First-principles data

formula, symmetry, case, method, remark, result, experiment
antifluorite Na2Se, -, -1.5% uniaxial strain along [001], PET-OMAD-S (machine-learned potential), -, directionally averaged lattice thermal conductivity κL at 300 K 3.635 W/m·K; lattice contribution to the thermal conductivity normal to the c axis at 300 K 3.652 W/m·K; phonon thermal conductivity along the c-axis at 300 K 3.600 W/m·K; average lattice thermal conductivity of the isotopically pure crystal at 300 K 3.668 W/m·K, -
Heusler LiPd2Ge, Fm-3m, -, PBE, -, N(E) within ~0.2 eV of EF 0.446 states/eV per atom; average band velocity magnitude at EF 7.197 10⁵ m/s, -
CsK3Br4, Pm-3m, -, PBEsol, -, transverse elastic wave velocity in the polycrystal 1.524 km s⁻¹; elastic Debye temperature θD 149.3 K, -
antifluorite Mg2Sn, Fm-3m, +1.5% biaxial strain in the (001) plane, PET-MAD-S 1.6 (machine-learned potential), without LO-TO splitting, top zone-centre optical mode 225 cm^-1, "unstrained Mg2Sn (antifluorite, Fm-3m): highest zone-centre phonon 221 cm⁻¹ (ceramic, 300 K, Raman spectroscopy)"
ZnO, -, -0.5% biaxial strain in the (0001) plane, PBEsol, -, strain perpendicular to the (0001) plane 0.505 %, -
antifluorite Rb2S, -, +0.8% biaxial strain in the (001) plane, PBE0@PBE, -, "calculated direct gap Eg,dir 4.144 eV", -
B3 BeTe, -, -, PBE+D3(BJ), -, hole effective mass (harmonic mean over directions) 0.269 m_0, -
stishovite (SiO2), P42/mnm, at 8 GPa, PBE, -, effective mass of electrons 0.49 m_0, "SiO2 (amorphous): electron mass 0.5 m_e (film, tunnelling effective mass, thermally grown thin oxide, Fowler-Nordheim tunnelling)"
NbMo3, P4/mmm, -, PBEsol, without LO-TO splitting, top zone-centre optical mode 272 cm^-1, -
B2 PdCu, -, +2% uniaxial strain along [110], PBE, -, average band velocity magnitude at EF 3.932 10⁵ m/s; direction-averaged Drude plasma frequency 5.637 eV; directionally averaged resistivity–mean free path product 10.64 10⁻¹⁶ Ω m²; E_strain 2.092 meV per atom; uniaxial stress σ (positive in tension) 2.383 GPa, -
Zr3Si, Pm-3m, -, r2SCAN, -, E_form -0.4 eV atom⁻¹, "Zr3Si (P42/n): formation enthalpy -52 kcal/mol (single crystal, 298.15 K)"
Zr3CN, R3m, -, PET-OMat-S (machine-learned potential), doubtful: the cell is unstable against strain in DFT, C44 61.34 GPa; Poisson's ratio (Hill) 0.270; longitudinal acoustic velocity (polycrystalline average) 6.529 km s⁻¹; transverse elastic wave velocity in the polycrystal 3.667 km s⁻¹; elastic Debye temperature θD 490.9 K, -